Task: estimate the OFR2 result for intermetallic MnAu2Sn (Fm-3m).
Answer: average volume per atom 18.1 Å3/atom

Task: estimate the DFT (r2SCAN) result for cubic perovskite LaCuO3 (pressurized to 16 GPa).
Answer: average volume per atom 10.6 Å3/atom
When LaCuO3 (P4/mmm) at ambient pressure is measured, the volume is 11.59 Å³/atom (diffraction).

Q: What does DFT (LDA) give for W (Fd-3m) (+1.5% biaxial strain in the (001) plane)?
A: The average volume per atom is 16.2 Å3/atom.
As measured, unstrained W (Im-3m) has a volume of 15.85 Å³/atom (298 K, diffraction).

Q: What does DFT (r2SCAN) give for Li2ZnBr2I2 (P1) (uniaxial strain ε = +1% along [010])?
A: The average volume per atom is 31.3 Å3/atom.

Task: estimate the DFT (r2SCAN) result for intermetallic NiIr5 (Cmmm).
Answer: average volume per atom 13.8 Å3/atom

Q: What does DFT (PBEsol) give for Pb3SnSSe3 (Cm)?
A: The average volume per atom is 27.2 Å3/atom.

Q: What does hybrid DFT (HSE06) give for TaWMo4CoIr (Pmm2)?
A: The average volume per atom is 15.2 Å3/atom.

Task: estimate the DFT (PBEsol) result for In3Al2B3P8 (P222) ((010) biaxial strain, ε = +2%).
Answer: average volume per atom 18.6 Å3/atom

Task: estimate the HISS result for V3Se (vanadium selenide) (I-42m) (uniaxial strain ε = +4.5% along [001]).
Answer: average volume per atom 13.3 Å3/atom

Task: estimate the MACE-MPA-0 (machine-learned potential) result for intermetallic TaW5Nb (Fmm2).
Answer: average volume per atom 16.6 Å3/atom

Task: estimate the hybrid DFT (HSE06) result for intermetallic Pd3Co2 (Cmmm).
Answer: average volume per atom 14.3 Å3/atom

Task: estimate the DFT (r2SCAN) result for Fe7Al (I4/mmm) (+3.6% biaxial strain in the (001) plane).
Answer: average volume per atom 12.3 Å3/atom

Q: What does DFT (r2SCAN) give for AlSr2NbO6 (aluminum strontium niobium oxide) (I4/mmm) (P4/mmm ordering, 100% unlike pairs)?
A: The average volume per atom is 11.8 Å3/atom.

Q: What does DFT (PBEsol) give for YIrGe2 (yttrium iridium germanide) (Cmcm) (pressurized to 9 GPa)?
A: The average volume per atom is 17.8 Å3/atom.

Task: estimate the DFT (PBEsol) result for intermetallic CeAgCd2 (Pm-3m).
Answer: average volume per atom 22.3 Å3/atom

Task: estimate the DFT (r2SCAN) result for FeCN2 (P63/mmc) (remark: not the ground state).
Answer: average volume per atom 10.3 Å3/atom
Measurements on it find a volume of 10.87 Å³/atom (293 K, diffraction).